SCAN+rVV10 gives the magnesium tin sulfide MgSnS$_2$ [P6$_3$mc] a formation energy of -0.98 eV per atom.
AM05 predicts that BaPd$_2$Sn intermetallic [R-3m] (remark: without LO-TO splitting) has a highest zone-center phonon of 193 cm⁻¹.
PBEsol gives Na$_2$LiSbS$_4$ [P-42m] an elastic constant C33 of 19.65 GPa, an elastic constant C44 of 2.44 GPa, a Poisson's ratio (Hill average) of 0.288, a longitudinal speed of sound in a polycrystal of 2.845 km/s, a transverse speed of sound in a polycrystal of 1.552 km/s and an elastic Debye temperature of 155.4 K.
r²SCAN+D3(BJ) gives the barium strontium zirconium oxide Ba$_5$SrZrO$_8$ [Immm] an electron effective mass of 0.67 electron masses.
MS0 predicts that LaYMn$_2$Ru$_2$P$_4$ [C222] has a volume of 15.7 Å³ per atom.
r2SCAN predicts that rhombohedral indium gallium aluminum phosphide (InGaAl₃P₅) [R3m] has a volume of 21.5 Å³ per atom.
r²SCAN+D3(BJ) gives the barium copper oxide BaCu$_2$O$_2$ [I4$_1$/amd] ([100]–[001] shear strain: +4.5%) a calculated smallest direct gap of 1.566 eV.
PET-OMat-S (machine-learned potential) gives the calcium molybdenum oxide CaMoO$_4$ [P2$_1$/c] (remark: without LO-TO splitting) a highest zone-center phonon of 899 cm⁻¹. When CaMoO4 (I41/a) is measured, the highest zone-centre phonon is 877 cm⁻¹ (Raman spectroscopy).
MS-B86bl gives CaZn$_2$Ag$_2$ intermetallic [I4/mmm] a calculated band gap of 0.00 eV.
mBEEF gives HfAuCu$_4$ intermetallic [F-43m] a density of states within about 0.2 eV of the Fermi level of 0.487 states/eV per atom.
PBEsol gives the hafnium rhenium silicide HfReSi [P-62m] (lattice fixed to that of TaReSi) a resistivity from phonons at 300 K (in the basal plane) of 71.31 μΩ cm, a resistivity from phonons at 300 K (along c) of 20.00 μΩ cm, an electron-phonon coupling constant λ of 0.187 and an electrons' mean free path at 300 K of 9.428 nm.
PET-MAD-S 1.6 (machine-learned potential) gives the barium lead telluride BaPbTe$_2$ [R-3m] a bulk modulus of 35 GPa.